First-principles data

Crystal & Space group & Case & Functional & Remark & Top optical phonon [cm-1] & measured \\
\hline
rhombohedral TlAlK2I6 & R3, rhombohedral & same cell size and shape as K2ScTlI6 & DFT-PBEsol & without LO-TO splitting & 217 & - \\
monoclinic In2H2O2SeS & Pm, monoclinic & - & DFT-PBEsol & without LO-TO splitting & 3300 & - \\
tetragonal AlMgSr2 & P4mm, tetragonal & - & SevenNet-0 (machine-learned potential) & without LO-TO splitting & 198 & - \\
cubic AlTi3C & Pm-3m, cubic & [110] axis strained uniaxially by +0.75% & DFT-HSE06 & without LO-TO splitting & 721 & - \\
monoclinic ordered Zr0.5Ti0.5Si & P2_1/m, monoclinic & - & DFT-PBEsol & without LO-TO splitting & 429 & - \\
rhombohedral GaAl3InCuO8 & R3m, rhombohedral & -1.5% biaxial strain parallel to (0001) & DFT-PBEsol & without LO-TO splitting & 769 & - \\
GaS & Fmm2 & - & SevenNet-l3i5+D3(BJ) (machine-learned potential) & without LO-TO splitting & 332 & GaS (β, P63/mmc): highest zone-centre phonon = 360.6 cm⁻¹ (single crystal, 298 K, A1g, highest Raman-active mode, Raman scattering) \\
MoAlO4 & Cmmm & - & DFT-PBEsol & without LO-TO splitting & 843 & - \\
NiS2 & P-3m1 & - & rVV10 & without LO-TO splitting & 327 & NiS2 (Pa-3): highest zone-centre phonon = 490 cm⁻¹ (Raman) \\
In2SbSe & P4/mmm & - & MACE-MPA-0 (machine-learned potential) & without LO-TO splitting & 117 & - \\
tetragonal Ga4AsPSb2 & I-4, tetragonal & [100] axis strained uniaxially by +0.5% & DFT-r2SCAN & without LO-TO splitting & 340 & - \\
hexagonal AlTaMoC & P-6m2, hexagonal & - & MACE-MPA-0 (machine-learned potential) & without LO-TO splitting & 478 & - \\
trigonal Rb6Te2SeS & P3, trigonal & - & PET-MAD-S 1.6 (machine-learned potential) & without LO-TO splitting & 370 & - \\
tetragonal Ag4NaCl5 & I4/mmm, tetragonal & [001] axis strained uniaxially by +1.5% & PET-MAD-S 1.6+D3(BJ) (machine-learned potential) & without LO-TO splitting & 207 & - \\
tetragonal Zn4P2IBr & I-4, tetragonal & - & DFT-PBEsol & without LO-TO splitting & 407 & - \\
tetragonal In3CuP2Te2 & P-4m2, tetragonal & - & PET-OMat-S+D3(BJ) (machine-learned potential) & without LO-TO splitting & 306 & - \\
hexagonal BiAl2Ni3 & P-6m2, hexagonal & - & DFT-HSE06 & without LO-TO splitting & 315 & - \\
rhombohedral Zn2BaSi & R-3m, rhombohedral & - & MACE-MPA-0 (machine-learned potential) & without LO-TO splitting & 225 & - \\
trigonal Bi4As2S3 & P-3m1, trigonal & - & PET-MAD-S 1.6+D3(BJ) (machine-learned potential) & without LO-TO splitting & 249 & - \\
orthorhombic GaRu3NbTi & Amm2, orthorhombic & [001] axis strained uniaxially by +1.5% & DFT-r2SCAN & without LO-TO splitting & 278 & - \\
hexagonal BiNiLa & P6_3/mmc, hexagonal & - & DFT-HSE06 & without LO-TO splitting & 180 & - \\
Ga4C3 & R-3m & - & DFT-PBEsol & without LO-TO splitting & 673 & - \\
tetragonal Ga2At3 & I4_1/amd, tetragonal & - & DFT (LDA) & without LO-TO splitting & 128 & - \\
SrMgCo2Si2 & P-3m1 & - & PET-OMat-S (machine-learned potential) & without LO-TO splitting & 376 & - \\
orthorhombic silver(III) oxide (Ag2O3) & Fdd2, orthorhombic & +3% axial strain along [001] at fixed cross-section & DFT-HSE06 & without LO-TO splitting & 597 & - \\
tetragonal AgK2OBr & P4/mmm, tetragonal & same cell size and shape as K2NaOBr & DFT-PBEsol & without LO-TO splitting & 296 & - \\
SrCaPt2Zn & Imm2 & - & DFT-r2SCAN & without LO-TO splitting & 201 & - \\
BaAu2Ga2 & I4/mmm & +0.75% uniaxial strain along [001] & PET-OMat-S (machine-learned potential) & without LO-TO splitting & 147 & - \\
tetragonal NbAgNa2O4 & I-42m, tetragonal & - & r2SCAN+D3(BJ) & without LO-TO splitting & 812 & - \\
hexagonal ordered Hf0.75Zr0.25 & P-6m2, hexagonal & - & PET-OMat-S (machine-learned potential) & without LO-TO splitting & 127 & - \\
hexagonal PtRhTi2Si2 & P-6m2, hexagonal & - & DFT-PBEsol & without LO-TO splitting & 352 & - \\
trigonal HfCu2P2 & P-3m1, trigonal & under 8 GPa & DFT-r2SCAN & without LO-TO splitting & 387 & - \\